Calculated properties

Co9Cu5 (P3m1)
functional: EAM (force field)
volume per atom: 11.4 Å3/atom

HfSSe (No. 156), (0001) in-plane biaxial strain of -1.2%
functional: optB88-vdW
volume per atom: 23.5 Å3/atom

Ga3AlN3P (No. 8), -1% axial strain in the [001] direction
functional: GGA-PBEsol
volume per atom: 13.1 Å3/atom

WSiC2 (No. 156), (0001) in-plane biaxial strain of +0.75%
functional: GGA-PBEsol
volume per atom: 11.6 Å3/atom

Sc2YAl3O9 (Cmmm)
functional: MACE-MPA-0 (machine-learned potential)
volume per atom: 9.9 Å3/atom

MgGeO3 (No. 12)
functional: GGA-PBEsol
volume per atom: 10.1 Å3/atom
measured: MgGeO3 (C2/c): volume 10.88 Å³/atom (293 K, diffraction)

NiAl4 (C2/m), at 15 GPa
functional: PET-OMat-S (machine-learned potential)
volume per atom: 13.1 Å3/atom

K2Ag2SeTe (P4mm)
functional: GGA-PBE
volume per atom: 29.4 Å3/atom

CuCd2GaTe4 (No. 8)
functional: WC
volume per atom: 31.1 Å3/atom

GeGaSbS4 (No. 119)
functional: GGA-PBE
volume per atom: 21.3 Å3/atom

HfB12 (No. 225)
functional: PET-OMat-S (machine-learned potential)
volume per atom: 7.7 Å3/atom

Rb2AgBiCl6 (No. 123), at 4 GPa
functional: GGA-PBE
volume per atom: 29.1 Å3/atom

rhombohedral BiFeO3
functional: PET-OMat-S (machine-learned potential)
remark: not the ground state
volume per atom: 12.9 Å3/atom
measured: volume 12.48 Å³/atom (diffraction)

NaInO2 (No. 166)
functional: GGA-PBEsol
volume per atom: 12.5 Å3/atom

AlCo6InN2 (No. 123)
functional: GGA-PBEsol
volume per atom: 10.4 Å3/atom

BaSnF6 (No. 148)
functional: GGA-PBE
volume per atom: 23.4 Å3/atom

HfZr (No. 187)
functional: GGA-PBE
volume per atom: 23.0 Å3/atom

InBSF4 (F-43m)
functional: SevenNet-l3i5 (machine-learned potential)
volume per atom: 13.8 Å3/atom

AlN (No. 187)
functional: optB88-vdW
volume per atom: 12.2 Å3/atom
measured: AlN (P63mc): volume 10.43 Å³/atom (diffraction)

Fe2Co3Ni3 (No. 115), (001) in-plane biaxial strain of -0.8%
functional: MEAM (force field)
volume per atom: 11.2 Å3/atom

Co4HfZrSi4 (No. 12)
functional: MACE-MPA-0 (machine-learned potential)
volume per atom: 13.5 Å3/atom

YGa4BN6 (No. 156)
functional: GGA-PBEsol
volume per atom: 11.4 Å3/atom

BAl2P2As (No. 44)
functional: GGA-PBE
volume per atom: 18.4 Å3/atom

Sn2GeSiO8 (No. 6), (001) in-plane biaxial strain of +0.5%
functional: GGA-PBE
volume per atom: 10.7 Å3/atom